Relaxed structures from a DFT study of interstitial Ti in NbO2 (I41/a)

They can include metastable forms and reference structures, such as a clean host or a free molecule. Learned potentials proposed many of the starting structures, and made any amorphous part.

A periodic cell (Nb32O64Ti, charge +2), relaxed in HSE06 with forces of up to 0.12 eV/Å left:
97
Lattice="-6.8629 -6.8629 -2.9952 -6.8629 6.8629 -2.9952 0 0 -11.981" pbc="T T T"
Nb -12.011 -1.63 -16.621
O -12.255 0.441 -16.568
Nb -8.751 -1.669 -15.161
O -7.253 -4.853 -14.97
O -10.224 1.645 -15.034
O -7.019 1.748 -14.988
Nb -8.797 4.722 -14.996
O -10.661 -1.635 -14.935
Nb -5.161 -1.871 -13.697
Nb -8.619 1.858 -13.712
O -8.56 -0.224 -13.547
O -5.064 0.164 -13.456
O -8.633 -3.068 -13.449
O -12.105 0.248 -13.426
O -5.059 3.177 -13.43
O -5.197 -3.818 -13.271
O -8.647 3.78 -13.275
Nb -8.458 -1.601 -12.221
Nb -5.342 1.662 -12.164
O -7.255 -5.127 -12.015
O -10.44 -1.648 -11.955
Ti -0.038 -0.015 -11.978
O -2.964 1.621 -12.006
O -9.969 1.669 -12.028
O -7.204 1.686 -12.023
O -6.538 5.151 -11.968
O -3.794 -1.817 -11.937
O -6.551 -1.666 -11.946
Nb -11.886 1.7 -11.831
Nb -8.44 5.169 -11.764
Nb -5.257 -5.195 -11.719
O -8.57 -3.019 -10.692
O -5.088 3.041 -10.674
O -1.562 -0.368 -10.582
O -5.186 -3.75 -10.499
O -8.56 -0.363 -10.491
O -12.041 0.171 -10.502
O -5.141 0.388 -10.468
Nb -1.721 1.702 -10.457
O -8.626 3.619 -10.517
Nb -8.622 1.554 -10.35
Nb -8.624 -4.972 -10.261
Nb -5.178 -1.518 -10.322
Nb -5.158 4.996 -10.255
O -7.036 -5.076 -9.025
Nb -8.731 -2.054 -8.999
O -10.589 -1.765 -8.963
O -6.665 -1.74 -8.969
O -3.645 -1.625 -9.037
O -7.071 1.773 -9.028
O -3.147 1.793 -9.03
Nb -5.085 2.069 -8.952
O -10.12 1.632 -8.921
O -6.753 5.091 -8.944
Nb -8.605 -4.994 -7.734
Nb -5.158 4.987 -7.706
Nb -5.145 -1.511 -7.628
Nb -8.56 1.556 -7.636
O -5.135 -3.627 -7.475
O -8.574 -0.326 -7.536
O -1.746 -0.148 -7.485
O -5.194 0.418 -7.492
O -8.586 3.741 -7.499
O -12.237 0.411 -7.366
O -8.582 -3.045 -7.307
Nb -12.044 -1.655 -7.306
O -5.179 3.041 -7.259
Nb -8.448 5.195 -6.27
Nb -5.228 -5.16 -6.23
Nb -1.881 -1.69 -6.163
O -7.213 -5.16 -6.011
O -6.536 -1.654 -5.989
O -10.517 -1.629 -6.017
O -7.211 1.707 -6.023
O -3.336 1.664 -6.006
O -10 1.828 -6.028
O -6.536 5.144 -5.963
O -3.802 -1.673 -5.945
Nb -8.432 -1.641 -5.79
Nb -5.296 1.64 -5.732
O -5.183 -3.784 -4.701
O -8.611 3.804 -4.726
O -1.678 -0.23 -4.562
O -8.649 -3.18 -4.541
O -8.627 -0.131 -4.492
O -5.144 3.077 -4.473
O -5.213 0.245 -4.413
Nb -5.153 -1.845 -4.258
Nb -8.595 1.876 -4.281
Nb -4.975 -4.744 -2.999
O -3.537 -1.64 -2.958
O -3.074 1.647 -2.994
O -6.72 4.815 -2.952
O -6.744 -1.737 -2.948
Nb -5.06 1.674 -2.81
Nb -1.683 1.661 -1.561
O -1.525 -0.434 -1.407

A periodic cell (Nb32O64Ti, charge +2), relaxed in HSE06 with forces of up to 0.19 eV/Å left:
97
Lattice="-6.8629 -6.8629 -2.9952 -6.8629 6.8629 -2.9952 0 0 -11.981" pbc="T T T"
Nb -11.981 -1.64 -16.633
O -12.225 0.459 -16.561
Nb -8.746 -1.667 -15.157
O -7.232 -4.946 -15.05
O -10.236 1.654 -15.038
O -7.043 1.749 -14.996
Nb -8.786 4.744 -14.982
O -10.639 -1.626 -14.914
Ti -6.789 6.782 -14.934
Nb -5.15 -1.865 -13.703
Nb -8.645 1.859 -13.714
O -8.553 -0.221 -13.553
Nb -8.61 -5.093 -13.435
O -8.62 -3.033 -13.444
O -5.045 0.168 -13.448
O -12.111 0.251 -13.421
O -5.056 3.158 -13.435
O -5.223 -3.809 -13.271
O -8.659 3.781 -13.274
Nb -8.45 -1.563 -12.192
Nb -5.377 1.664 -12.154
O -7.263 -5.138 -12.034
O -10.437 -1.636 -11.953
O -2.972 1.631 -12.019
O -9.986 1.669 -12.033
O -7.233 1.684 -12.024
O -6.518 5.136 -11.967
O -3.789 -1.812 -11.939
O -6.539 -1.652 -11.948
Nb -11.897 1.7 -11.811
Nb -8.411 5.181 -11.789
Nb -5.267 -5.205 -11.72
O -8.558 -3.02 -10.699
O -5.096 3.042 -10.669
O -1.516 -0.414 -10.607
O -5.192 -3.765 -10.501
O -8.562 -0.359 -10.496
O -12.047 0.168 -10.491
O -5.147 0.392 -10.455
O -8.623 3.627 -10.532
Nb -8.636 -4.97 -10.266
Nb -5.17 -1.509 -10.324
Nb -8.643 1.578 -10.34
Nb -5.148 4.994 -10.255
O -7.036 -5.079 -9.034
Nb -8.718 -2.063 -8.999
O -10.575 -1.775 -8.976
O -6.662 -1.739 -8.974
O -3.642 -1.621 -9.028
O -7.098 1.779 -9.024
O -3.182 1.821 -8.987
O -10.131 1.634 -8.918
Nb -5.089 2.069 -8.944
O -6.746 5.094 -8.947
Nb -8.598 -4.995 -7.75
Nb -5.153 4.989 -7.7
Nb -5.139 -1.534 -7.634
Nb -8.577 1.54 -7.636
O -5.148 -3.624 -7.463
O -8.571 -0.334 -7.528
O -1.735 -0.143 -7.502
O -5.209 0.416 -7.479
O -8.584 3.742 -7.511
O -12.228 0.403 -7.371
O -8.569 -3.056 -7.309
Nb -12.015 -1.703 -7.313
O -5.199 3.049 -7.248
Nb -8.436 5.179 -6.288
Nb -5.261 -5.168 -6.206
Nb -1.873 -1.683 -6.176
O -7.233 -5.16 -6
O -6.53 -1.651 -5.983
O -3.791 -1.663 -5.952
O -10.487 -1.642 -6.029
O -7.229 1.709 -6.012
O -3.336 1.657 -6.004
O -10.006 1.836 -6.029
O -6.538 5.139 -5.957
Nb -8.423 -1.648 -5.785
Nb -5.312 1.615 -5.764
O -5.172 -3.773 -4.698
O -8.62 3.826 -4.725
O -1.671 -0.222 -4.563
O -8.639 -3.204 -4.514
O -8.617 -0.127 -4.487
O -5.137 3.041 -4.473
O -5.212 0.258 -4.412
Nb -5.143 -1.842 -4.256
Nb -8.618 1.888 -4.289
Nb -4.983 -4.728 -2.994
O -3.522 -1.622 -2.964
O -3.074 1.664 -2.973
O -6.719 4.781 -2.979
O -6.731 -1.729 -2.948
Nb -5.13 1.668 -2.798
Nb -1.766 1.646 -1.581
O -1.509 -0.368 -1.395

A periodic cell (Nb32O64Ti, charge +1, net moment 1 μB), relaxed in HSE06 with forces of up to 0.12 eV/Å left:
97
Lattice="-6.8629 -6.8629 -2.9952 -6.8629 6.8629 -2.9952 0 0 -11.981" pbc="T T T"
O -12.065 0.183 -16.475
O -10.61 -1.672 -15.032
Nb -8.692 4.784 -14.979
O -10.172 1.718 -14.948
O -6.992 1.767 -14.933
Nb -8.727 -1.699 -14.825
Nb -5.136 -1.581 -13.682
Nb -8.594 1.884 -13.698
Nb -5.13 5.017 -13.666
O -5.156 -3.596 -13.45
O -8.539 -3.232 -13.49
O -8.531 -0.164 -13.516
O -12.017 0.327 -13.52
O -5.114 3.099 -13.453
O -5.124 0.336 -13.439
Nb -11.977 -1.567 -13.317
O -8.582 3.831 -13.263
Nb -5.285 -5.162 -12.172
Nb -8.402 -1.695 -12.228
O -7.205 -5.161 -11.956
O -6.489 -1.702 -11.974
O -3.72 -1.73 -11.968
O -10.44 -1.637 -11.958
O -9.975 1.684 -11.991
O -3.204 1.672 -11.972
O -7.203 1.769 -11.964
O -6.521 5.173 -12.023
Nb -5.312 1.734 -11.866
Nb -11.884 1.647 -11.807
Nb -8.395 5.238 -11.771
O -8.64 -3.083 -10.713
Nb -1.667 1.528 -10.661
O -5.097 3.308 -10.639
O -5.108 -3.792 -10.454
O -1.678 -0.399 -10.47
O -8.588 3.805 -10.507
Nb -5.092 -1.924 -10.368
O -8.437 -0.384 -10.401
O -12.02 0.154 -10.374
O -5.397 0.241 -10.361
Nb -8.577 -5.004 -10.268
Nb -8.617 1.671 -10.311
Nb -4.926 1.878 -9.168
O -6.673 5.169 -9.053
O -7.008 -5.131 -9.014
Nb -8.801 -2.166 -8.989
O -6.694 -2.003 -9.02
O -10.638 -1.794 -8.983
O -3.611 -1.67 -9.023
Ti -7.019 0.016 -8.988
O -10.123 1.686 -8.957
O -3.067 1.671 -9.018
O -7.015 2.004 -9.018
Nb -8.618 -4.993 -7.72
Nb -5.116 -1.675 -7.671
O -5.385 0.326 -7.668
Nb -8.604 1.663 -7.654
Nb -5.148 5.05 -7.7
O -8.407 -0.458 -7.575
O -5.119 -3.657 -7.476
O -1.696 -0.251 -7.462
O -12.036 0.332 -7.505
O -5.121 3.136 -7.483
O -8.596 3.69 -7.504
O -8.647 -3.062 -7.26
Nb -12.016 -1.573 -7.326
Nb -8.413 5.2 -6.232
Nb -5.323 -5.155 -6.139
O -3.775 -1.674 -6.058
O -3.348 1.65 -6.102
O -7.229 -5.133 -5.998
O -6.521 -1.718 -6.033
O -10.469 -1.633 -6.028
O -9.985 1.667 -5.992
O -7.23 1.713 -6.012
O -6.53 5.149 -6
Nb -1.863 -1.673 -5.845
Nb -11.875 1.728 -5.831
Nb -5.304 1.725 -5.827
Nb -8.409 -1.671 -5.747
O -8.605 3.805 -4.701
O -5.174 0.177 -4.556
O -5.128 -3.748 -4.528
O -8.547 -3.091 -4.509
O -8.541 -0.255 -4.464
O -1.731 -0.149 -4.539
O -5.151 3.246 -4.544
Nb -5.131 -1.839 -4.332
Nb -8.587 1.867 -4.276
Nb -5.028 1.707 -3.187
O -7.061 -5.138 -3.087
O -6.659 -1.704 -3.043
O -3.61 -1.67 -2.993
O -3.11 1.715 -2.971
O -6.69 5.089 -3.008
O -1.708 -0.384 -1.478
Nb -1.732 1.501 -1.368

A periodic cell (Nb32O64Ti), relaxed in HSE06:
97
Lattice="-6.8629 -6.8629 -2.9952 -6.8629 6.8629 -2.9952 0 0 -11.981" pbc="T T T"
O -11.994 0.167 -16.487
O -6.992 -5.081 -15.022
Nb -8.703 -2.068 -14.995
O -10.566 -1.773 -14.957
O -7.057 1.758 -14.999
O -10.086 1.625 -14.935
Nb -8.574 -4.999 -13.713
Nb -5.12 4.989 -13.697
Nb -5.129 -1.514 -13.621
Nb -8.549 1.526 -13.643
O -5.105 -3.616 -13.462
O -8.554 -0.363 -13.512
O -5.178 0.404 -13.476
O -8.56 3.745 -13.483
O -12.176 0.41 -13.372
O -8.559 -3.053 -13.294
Nb -12.029 -1.637 -13.311
O -5.165 3.039 -13.263
Nb -8.422 5.195 -12.255
Nb -5.286 -5.155 -12.211
Nb -1.857 -1.697 -12.147
O -7.184 -5.159 -12.004
O -6.52 -1.67 -11.968
O -10.508 -1.646 -12.001
Ti -13.716 0.003 -11.982
O -7.184 1.696 -12.015
O -3.312 1.66 -12.005
O -9.945 1.801 -12.021
O -6.51 5.144 -11.964
O -3.772 -1.66 -11.944
Nb -8.422 -1.666 -11.768
Nb -5.275 1.645 -11.725
O -5.086 -3.769 -10.699
O -8.588 3.804 -10.714
Nb -12.012 -1.612 -10.626
O -1.643 -0.241 -10.552
O -12.201 0.454 -10.573
O -8.623 -3.194 -10.519
O -8.597 -0.15 -10.478
O -5.119 3.092 -10.484
O -5.182 0.242 -10.415
Nb -5.127 -1.841 -10.252
Nb -8.569 1.87 -10.264
Nb -8.734 -1.679 -9.159
O -7.03 -4.803 -9.011
Nb -4.936 -4.71 -8.979
O -6.721 -1.742 -8.959
O -10.193 1.634 -9.026
O -6.986 1.749 -9.016
O -3.06 1.65 -9.031
Nb -8.771 4.717 -8.996
O -6.677 4.809 -8.963
O -10.647 -1.644 -8.943
O -3.513 -1.628 -8.948
Nb -4.973 1.686 -8.815
Nb -5.138 -1.863 -7.711
Nb -8.58 1.848 -7.722
O -8.525 -0.235 -7.56
O -8.588 -3.085 -7.491
O -5.11 0.157 -7.497
O -5.084 3.201 -7.456
O -1.505 -0.447 -7.401
O -12.064 0.248 -7.423
O -5.119 -3.797 -7.261
Nb -1.694 1.619 -7.348
O -8.621 3.776 -7.276
Nb -8.432 -1.639 -6.249
Nb -5.285 1.672 -6.206
O -7.197 -5.138 -6.01
O -3.762 -1.795 -5.953
O -10.394 -1.653 -5.969
O -6.523 -1.689 -5.96
O -9.935 1.666 -6.031
O -7.187 1.677 -6.006
O -3.198 1.653 -5.974
O -6.523 5.166 -5.97
Nb -11.85 1.704 -5.828
Nb -8.421 5.162 -5.764
Nb -5.285 -5.188 -5.719
O -8.542 -3.032 -4.711
Nb -1.678 1.644 -4.663
O -5.148 3.059 -4.681
O -1.531 -0.403 -4.603
O -5.146 -3.738 -4.491
O -8.529 -0.397 -4.499
O -5.152 0.369 -4.463
O -8.602 3.623 -4.512
Nb -8.578 1.521 -4.354
Nb -8.587 -4.982 -4.278
Nb -5.158 -1.519 -4.332
Nb -5.133 5.005 -4.261
O -6.65 -1.751 -2.976
O -3.621 -1.618 -3.04
O -3.141 1.78 -3.018
Nb -5.004 2.074 -2.98
O -6.715 5.087 -2.953
O -1.713 -0.16 -1.488

A periodic cell (Nb32O64Ti, charge +3, net moment 1 μB), relaxed in HSE06 with forces of up to 0.11 eV/Å left:
97
Lattice="-6.8629 -6.8629 -2.9952 -6.8629 6.8629 -2.9952 0 0 -11.981" pbc="T T T"
Nb -12 -1.666 -16.622
O -12.229 0.433 -16.585
Nb -8.755 -1.669 -15.144
O -10.227 1.657 -15.041
O -7.022 1.735 -14.991
Nb -8.794 4.715 -15.002
O -7.265 -4.951 -14.919
O -10.65 -1.638 -14.929
Nb -5.153 -1.845 -13.666
Nb -8.625 1.864 -13.711
O -8.606 -3.081 -13.461
O -8.546 -0.225 -13.543
O -5.071 0.153 -13.415
O -12.103 0.268 -13.437
O -5.052 3.154 -13.438
O -5.192 -3.804 -13.318
O -8.656 3.783 -13.275
Nb -8.459 -1.594 -12.21
Nb -5.357 1.664 -12.154
O -7.256 -5.132 -12.03
O -10.437 -1.66 -11.969
O -6.542 -1.669 -11.96
O -2.985 1.631 -11.986
O -9.977 1.67 -12.033
O -7.216 1.695 -12.016
O -6.534 5.158 -11.975
O -3.799 -1.818 -11.941
Nb -11.892 1.713 -11.816
Nb -8.435 5.175 -11.764
Nb -5.268 -5.187 -11.726
O -8.56 -3.021 -10.693
O -5.094 3.055 -10.675
O -1.541 -0.32 -10.598
O -5.194 -3.748 -10.508
O -8.56 -0.362 -10.504
O -12.038 0.183 -10.493
O -5.149 0.4 -10.461
O -8.63 3.621 -10.514
Nb -8.643 1.562 -10.356
Nb -1.781 1.71 -10.433
Nb -8.617 -4.971 -10.253
Nb -5.175 -1.512 -10.323
Nb -5.164 5.012 -10.262
O -7.037 -5.08 -9.018
Nb -8.724 -2.055 -8.997
O -10.579 -1.769 -8.98
O -6.658 -1.733 -8.975
O -3.64 -1.607 -9.047
O -7.082 1.781 -9.035
O -3.15 1.801 -9.036
Nb -5.126 2.079 -8.957
O -10.124 1.65 -8.907
O -6.755 5.109 -8.938
Nb -8.611 -4.988 -7.725
Nb -5.151 5.004 -7.711
Nb -5.141 -1.505 -7.636
Nb -8.561 1.55 -7.633
O -5.133 -3.612 -7.472
O -8.567 -0.326 -7.539
O -1.757 -0.142 -7.48
O -5.191 0.433 -7.506
O -8.588 3.763 -7.483
O -12.209 0.411 -7.36
O -8.572 -3.042 -7.302
Nb -12.02 -1.69 -7.298
O -5.184 3.054 -7.267
Nb -5.237 -5.146 -6.219
Nb -1.87 -1.689 -6.171
Nb -8.414 5.203 -6.248
O -7.218 -5.159 -6.003
O -10.498 -1.637 -6.014
O -6.525 -1.648 -5.99
O -7.214 1.717 -6.027
O -3.334 1.673 -6.009
O -9.99 1.794 -6.03
O -6.528 5.143 -5.968
O -3.806 -1.681 -5.945
Nb -8.434 -1.638 -5.78
Nb -5.296 1.651 -5.751
O -8.653 3.8 -4.736
O -5.207 -3.769 -4.645
O -8.625 -3.17 -4.53
O -1.695 -0.247 -4.54
O -8.61 -0.136 -4.478
O -5.15 3.064 -4.47
O -5.222 0.234 -4.442
Nb -5.149 -1.809 -4.302
Nb -8.596 1.871 -4.279
Nb -4.961 -4.834 -2.999
O -6.696 -1.712 -2.954
O -3.595 -1.625 -2.969
O -3.103 1.638 -3.025
Ti -6.832 6.78 -3.017
O -6.728 4.778 -2.941
Nb -5.071 1.652 -2.817
Nb -1.715 1.682 -1.57
O -1.511 -0.464 -1.398

A periodic cell (Nb32O64Ti, charge +5, net moment 1 μB), relaxed in DD-RSH-CAM with forces of up to 0.16 eV/Å left:
97
Lattice="-6.8629 -6.8629 -2.9952 -6.8629 6.8629 -2.9952 0 0 -11.981" pbc="T T T"
O -12.022 0.173 -16.433
O -7.07 1.725 -14.968
O -10.599 -1.718 -14.945
O -10.116 1.671 -14.932
O -6.665 5.112 -14.887
Nb -8.696 -1.679 -14.837
Nb -8.552 -5.154 -13.675
Nb -8.58 1.822 -13.678
Nb -5.1 -1.599 -13.614
Nb -5.137 5.032 -13.626
O -8.531 -3.202 -13.452
O -8.563 -0.165 -13.453
O -5.144 -3.617 -13.433
O -5.144 0.349 -13.443
O -5.127 3.052 -13.435
O -8.547 3.808 -13.444
Nb -11.959 -1.662 -13.298
O -12.181 0.346 -13.338
Nb -5.312 -5.143 -12.176
Nb -8.387 -1.678 -12.173
Nb -1.832 -1.698 -12.172
Nb -8.408 5.253 -12.096
Ti -13.713 0.002 -11.982
O -7.186 1.731 -12.008
O -3.188 1.721 -12.019
O -9.975 1.824 -12.001
O -7.218 -5.162 -11.94
O -10.453 -1.732 -11.933
O -6.507 -1.665 -11.928
O -3.719 -1.664 -11.931
Nb -5.318 1.754 -11.903
O -6.477 5.111 -11.91
O -5.096 -3.727 -10.661
O -8.585 3.755 -10.688
Nb -11.963 -1.755 -10.629
O -12.22 0.425 -10.588
O -8.605 -0.303 -10.512
O -1.612 -0.287 -10.514
O -5.112 0.404 -10.486
O -5.095 3.015 -10.476
O -8.601 -3.062 -10.424
Nb -8.607 -5.104 -10.342
Nb -5.109 -1.769 -10.272
Nb -8.58 1.797 -10.266
Nb -8.704 -1.617 -9.144
O -10.202 1.592 -9.053
O -7.04 -4.842 -9
Nb -4.941 -4.684 -8.985
O -10.641 -1.654 -8.96
O -6.694 -1.666 -8.96
O -7.014 1.671 -9.014
O -3.065 1.66 -9.014
Nb -8.765 4.691 -8.99
O -6.668 4.846 -8.975
O -3.504 -1.584 -8.921
Nb -5.004 1.62 -8.833
Nb -5.127 -1.79 -7.708
Nb -8.598 1.777 -7.702
O -5.106 3.067 -7.552
O -8.612 -3.009 -7.498
O -8.595 -0.397 -7.488
O -12.094 0.294 -7.461
O -5.103 0.31 -7.461
O -1.486 -0.417 -7.385
O -5.123 -3.748 -7.287
Nb -12.017 -1.702 -7.295
O -8.612 3.735 -7.313
O -7.23 -5.104 -6.064
Nb -8.389 -1.746 -6.073
O -3.732 -1.817 -5.973
O -10.518 -1.715 -5.955
O -6.521 -1.725 -5.966
O -9.987 1.671 -6.043
O -7.2 1.672 -6.047
O -3.254 1.739 -6.041
O -6.489 5.169 -6.034
Nb -5.299 -5.247 -5.879
Nb -11.875 1.705 -5.803
Nb -5.321 1.685 -5.802
Nb -8.395 5.15 -5.798
Nb -1.749 1.668 -4.675
O -1.526 -0.338 -4.637
O -5.159 -3.801 -4.531
O -8.58 -3.045 -4.539
O -8.563 -0.342 -4.532
O -5.144 0.172 -4.523
O -5.176 3.209 -4.524
O -8.563 3.624 -4.541
Nb -8.607 1.606 -4.361
Nb -8.57 -5.023 -4.349
Nb -5.127 -1.816 -4.297
O -7.041 -5.106 -3.088
Nb -5.011 1.686 -3.139
O -6.636 -1.718 -3.006
O -3.591 -1.664 -3.043
O -3.107 1.726 -3.029
O -1.685 -0.166 -1.541

A periodic cell (Nb32O64Ti, charge +4), relaxed in DD-RSH-CAM with forces of up to 0.18 eV/Å left:
97
Lattice="-6.8629 -6.8629 -2.9952 -6.8629 6.8629 -2.9952 0 0 -11.981" pbc="T T T"
O -12.027 0.175 -16.438
O -10.607 -1.7 -14.962
O -7.06 1.725 -14.966
O -10.108 1.678 -14.938
Nb -8.715 -1.676 -14.833
Nb -8.552 -5.156 -13.678
Nb -8.574 1.824 -13.676
Nb -5.116 -1.592 -13.618
Nb -5.14 5.027 -13.625
O -8.55 -3.2 -13.454
O -8.569 -0.162 -13.452
O -5.142 -3.616 -13.443
O -5.146 0.345 -13.447
O -5.124 3.048 -13.437
O -8.55 3.805 -13.445
Nb -12.002 -1.612 -13.298
O -12.175 0.411 -13.341
Nb -5.298 -5.136 -12.181
Nb -8.42 -1.679 -12.168
Nb -1.843 -1.699 -12.164
Nb -8.422 5.255 -12.087
O -7.209 -5.16 -11.964
Ti -13.715 0.003 -11.982
O -7.186 1.73 -12.01
O -3.19 1.719 -12.023
O -9.973 1.83 -12
O -10.491 -1.713 -11.93
O -6.53 -1.665 -11.94
O -3.729 -1.662 -11.933
Nb -5.313 1.755 -11.888
O -6.484 5.109 -11.926
O -5.1 -3.715 -10.675
O -8.588 3.748 -10.686
Nb -12.004 -1.71 -10.627
O -12.223 0.461 -10.586
O -8.617 -0.304 -10.502
O -1.621 -0.289 -10.515
O -5.116 0.397 -10.489
O -5.091 3.007 -10.478
O -8.607 -3.062 -10.433
Nb -8.566 -5.149 -10.343
Nb -5.126 -1.76 -10.273
Nb -8.572 1.793 -10.264
Nb -8.723 -1.647 -9.154
O -7.039 -4.815 -8.992
Nb -4.943 -4.672 -8.996
O -6.702 -1.662 -8.957
O -10.192 1.595 -9.041
O -7.006 1.668 -9.017
O -3.057 1.654 -9.029
Nb -8.764 4.679 -8.978
O -6.668 4.82 -8.983
O -10.649 -1.649 -8.945
O -3.515 -1.588 -8.933
Nb -4.985 1.651 -8.824
Nb -5.135 -1.786 -7.711
Nb -8.581 1.768 -7.7
O -8.615 -3.001 -7.497
O -8.591 -0.39 -7.486
O -12.085 0.295 -7.459
O -5.091 0.311 -7.471
O -5.1 3.067 -7.543
O -1.484 -0.453 -7.389
O -5.119 -3.742 -7.289
Nb -12.017 -1.7 -7.292
O -8.607 3.722 -7.299
Nb -8.394 -1.746 -6.089
O -7.223 -5.102 -6.048
O -3.735 -1.823 -5.975
O -10.516 -1.713 -5.951
O -6.521 -1.724 -5.964
O -9.978 1.669 -6.041
O -7.177 1.672 -6.035
O -3.215 1.72 -6.043
O -6.498 5.167 -6.011
Nb -5.284 -5.249 -5.888
Nb -11.864 1.706 -5.81
Nb -5.288 1.686 -5.808
Nb -8.409 5.143 -5.792
Nb -1.705 1.617 -4.676
O -1.532 -0.404 -4.634
O -5.156 -3.798 -4.529
O -8.582 -3.041 -4.537
O -8.561 -0.338 -4.527
O -5.137 0.169 -4.524
O -5.157 3.207 -4.521
O -8.565 3.623 -4.531
Nb -8.567 -5.018 -4.35
Nb -8.591 1.599 -4.357
Nb -5.133 -1.818 -4.299
O -7.037 -5.104 -3.083
Nb -4.992 1.682 -3.142
O -6.646 -1.718 -3.008
O -3.599 -1.671 -3.037
O -3.099 1.707 -3.013
O -6.669 5.11 -2.911
O -1.681 -0.169 -1.535

A periodic cell (Nb32O64Ti, charge +2), relaxed in DD-RSH-CAM with forces of up to 0.14 eV/Å left:
97
Lattice="-6.8629 -6.8629 -2.9952 -6.8629 6.8629 -2.9952 0 0 -11.981" pbc="T T T"
Nb -12.006 -1.644 -16.622
O -12.262 0.439 -16.575
Nb -8.743 -1.668 -15.159
O -7.259 -4.877 -14.972
O -10.224 1.652 -15.037
O -7.03 1.743 -14.982
Nb -8.798 4.729 -14.993
O -10.652 -1.648 -14.939
Nb -5.16 -1.862 -13.7
Nb -8.627 1.852 -13.708
O -8.564 -0.232 -13.54
O -5.067 0.173 -13.457
O -8.619 -3.061 -13.443
O -12.1 0.258 -13.435
O -5.074 3.167 -13.433
O -5.194 -3.816 -13.286
O -8.645 3.779 -13.282
Nb -8.459 -1.601 -12.209
Nb -5.361 1.662 -12.163
O -7.255 -5.126 -12.014
O -10.445 -1.661 -11.958
Ti -0.029 -0.02 -11.972
O -2.949 1.628 -12.004
O -9.977 1.675 -12.023
O -7.213 1.684 -12.026
O -6.542 5.151 -11.967
O -3.792 -1.816 -11.937
O -6.555 -1.662 -11.944
Nb -11.891 1.698 -11.829
Nb -8.44 5.167 -11.767
Nb -5.258 -5.192 -11.729
O -8.57 -3.016 -10.678
O -5.101 3.038 -10.669
O -1.546 -0.362 -10.587
O -5.191 -3.762 -10.505
O -8.564 -0.354 -10.495
O -12.035 0.175 -10.501
O -5.146 0.384 -10.474
Nb -1.721 1.716 -10.452
O -8.621 3.624 -10.519
Nb -8.624 -4.979 -10.258
Nb -5.177 -1.516 -10.326
Nb -8.63 1.56 -10.346
Nb -5.158 5.002 -10.263
O -7.043 -5.082 -9.026
Nb -8.73 -2.044 -8.995
O -10.582 -1.772 -8.964
O -6.655 -1.74 -8.974
O -3.65 -1.628 -9.044
O -7.079 1.771 -9.025
O -3.151 1.802 -9.035
Nb -5.088 2.057 -8.957
O -10.118 1.636 -8.915
O -6.746 5.096 -8.946
Nb -8.603 -5.001 -7.728
Nb -5.158 4.993 -7.71
Nb -5.143 -1.514 -7.63
Nb -8.56 1.558 -7.634
O -5.139 -3.633 -7.475
O -8.573 -0.32 -7.534
O -1.75 -0.152 -7.484
O -5.189 0.412 -7.491
O -8.579 3.751 -7.492
O -12.245 0.407 -7.354
O -8.577 -3.044 -7.314
Nb -12.039 -1.666 -7.304
O -5.178 3.039 -7.273
Nb -8.447 5.192 -6.259
Nb -5.229 -5.157 -6.226
Nb -1.876 -1.688 -6.161
O -7.21 -5.16 -6.005
O -6.539 -1.652 -5.99
O -3.796 -1.677 -5.95
O -10.517 -1.64 -6.017
O -7.206 1.703 -6.024
O -3.329 1.676 -6.002
O -9.998 1.827 -6.028
O -6.538 5.143 -5.965
Nb -8.431 -1.641 -5.792
Nb -5.294 1.643 -5.744
O -5.177 -3.784 -4.693
O -8.614 3.803 -4.713
O -1.681 -0.239 -4.553
O -8.639 -3.176 -4.537
O -8.629 -0.137 -4.49
O -5.155 3.067 -4.476
O -5.209 0.254 -4.422
Nb -5.149 -1.838 -4.264
Nb -8.597 1.867 -4.279
Nb -4.966 -4.751 -3.001
O -6.734 -1.734 -2.952
O -3.538 -1.644 -2.956
O -3.08 1.658 -2.985
O -6.724 4.829 -2.956
Nb -5.073 1.67 -2.813
Nb -1.694 1.677 -1.565
O -1.509 -0.425 -1.399
